## LiBeSb in F-43m, no. 216
HSE06 results
theoretical E_g^dir: 2.63 eV
theoretical E_gap with SO coupling: 1.30 eV

## ZnAlAsS in R3m, no. 160
HSE06 results
theoretical E_g^dir: 2.22 eV
theoretical E_gap with SO coupling: 2.12 eV
theoretical density: 3.85 g/cm³
energy relative to competing phases: 2 meV/atom

## Sr3P2 in Ia-3, no. 206
HSE06 results
theoretical E_g^dir: 2.05 eV

## BaW2O7 in P-3, no. 147
HSE06 results
theoretical E_g^dir: 3.82 eV

## BeCN2 in P21/c
HSE06 results
theoretical E_g^dir: 3.07 eV

## Ga2TeSe in Pmma
HSE06+D3 results
theoretical E_g^dir: 0.94 eV
theoretical E_gap with SO coupling: 0.86 eV
theoretical density: 5.46 g/cm³
energy relative to competing phases: 19 meV/atom
lab value: GaTe0.5Se0.5 (alloy, monoclinic, C2/m): band gap 1.8 eV (nanostructure, photoluminescence)

## K2NiSnSe4 in I4/mcm, no. 140
HSE06 results
theoretical E_g^dir: 2.34 eV
theoretical E_gap with SO coupling: 2.27 eV

## InAsS4 in I-4
HSE06+D3 results
theoretical E_g^dir: 3.38 eV
theoretical E_gap with SO coupling: 2.96 eV
theoretical density: 3.63 g/cm³
energy relative to competing phases: 83 meV/atom